Within LDA, CuHFCl (R3m) (+2% biaxial strain in the (0001) plane, other dimensions held) is found to have an average electron effective mass of 0.34 m0. TaHfPb2O6 (P4/mmm) (-1% (001) biaxial strain) was studied in PET-OMAD-S (machine-learned potential), where its strain energy equals 3.339 meV/atom and its average in-plane stress (tensile positive) equals -4.038 GPa. Au (Fm-3m) was studied in PBE, where its cell volume per atom equals 18.2 Å³/atom. Experimentally, it has a volume of 16.96 Å³/atom (diffraction). InAg4Y (F-43m) (-1.5% (001) biaxial strain) was studied in LDA, where its theoretical density equals 9.506 g/cc, its average nearest-neighbor distance equals 2.817 Å, its shortest Ag nearest-neighbour distance equals 2.656 Å, its maximum distance from Ag to its first-shell neighbors equals 2.717 Å and its out-of-plane strain normal to (001) equals 1.709 %. Cd3Pd (Pm-3m) was studied in PBE, where its N(E) within ~0.2 eV of E_F equals 0.320 states/eV per atom. ordered Ge1.5Si1.5N4 (Imm2) (uniaxial strain ε = -1.5% along [100]) was studied in HSE06@PBE, where its computed lowest direct band-gap energy E_dir equals 3.356 eV. zinc silicate-II (+1.5% (001) biaxial strain) was studied in PBE, where its reciprocal of the direction-averaged inverse hole effective mass equals 3.039 m0, its strain energy equals 2.238 meV/atom and its average in-plane stress (tensile positive) equals 2.191 GPa. VTl5O4 (Pmn21) was studied in r2SCAN, where its net magnetization equals 0.00 μB/atom.